Calculated properties

Task: estimate the r²SCAN+U result for α-Fe2O(PO4).
Answer: formation energy per atom -2.08 eV atom⁻¹

Task: estimate the r2SCAN result for Ti4Fe3Pd4Sn4 (P-43m).
Answer: formation energy per atom -0.41 eV atom⁻¹

Q: What does PBEsol give for TiMn2 Laves phase?
A: The formation energy per atom is -0.27 eV atom⁻¹.
When TiMn2 (P63/mmc) is measured, the formation enthalpy is -87 kJ/mol (give or take 0.023, at 298 K, by drop calorimetry).

Task: estimate the r²SCAN+rVV10 result for V2MoS6 (#12).
Answer: formation energy per atom -0.93 eV atom⁻¹